DFT results

When alpha-TiCl3 is calculated with optB86b-vdW, the DOS within ~0.2 eV of E_F is 0.672 states/eV per atom, the spin polarization near the Fermi level is 99.90 % and the maximum local spin moment is 0.833 μB. We ran DFT-PBE on body-centered tetragonal Sn(110) surface (#139) (5.0 Å thick) and found that its theoretical energy gap is 0.00 eV. As measured, bulk Sn (α (gray tin), Fd-3m) has a band gap of 0.0 eV (zero-gap). We ran DFT-r2SCAN on HfGeO4 (#65) and found that its mean electronic dielectric constant ε_∞ is 4.320 and its long-wavelength index of refraction (isotropic average) is 2.078. When a two-dimensional crystal of GaInSe2 is calculated with DFT-r2SCAN, the electron affinity χ is 4.10 eV. We ran DFT-PBEsol on a substitutional F impurity at the O site in NiO (#166) (1/14 substitution) and found that its cell length a is 2.935 Å, its c-axis length is 7.118 Å, its avg. dopant–NN distance (6 neighbors) is 2.158 Å and its atomic volume change ΔΩ/Ω_0 is 1.264 %. When Al2TeSe (#160) is calculated with PET-OMat-S+D3(BJ) (machine-learned potential), the cell volume per atom is 27.4 A^3/atom. When defect chalcopyrite CdGa2Se4 (I-4) is calculated with DFT-PBE, the B_0 is 32 GPa. Experiment gives it a bulk modulus of 42 GPa (defect chalcopyrite, high-pressure X-ray diffraction). When a substitutional Li impurity at the Ga site in Al3Ga2 (#12) (1/12 substitution) is calculated with r2SCAN+D3(BJ)-ATM (remark: doubtful: it includes the strain energy of another functional's geometry), the energy of substitution is -0.75 eV. We ran RPBE on neutral Ge on the Te site (site 1 of 4) in SnGe4STe4 (#8) (cell size N_atoms = 30) and found that its theoretical HOMO-LUMO gap is 0.000 eV. We ran vdW-DF on CoNi6 (C2/m) (remark: doubtful: it includes the strain energy of another functional's geometry) and found that its formation energy from the elements is 0.06 eV atom⁻¹. When AuAgAl (R3m) is calculated with DFT-PBEsol, the cell volume per atom is 16.5 A^3/atom. We ran DFT-PBEsol on the (100) surface of BaZnOS (Cmcm) (7.8 Å film) and found that its electron affinity χ is 2.57 eV.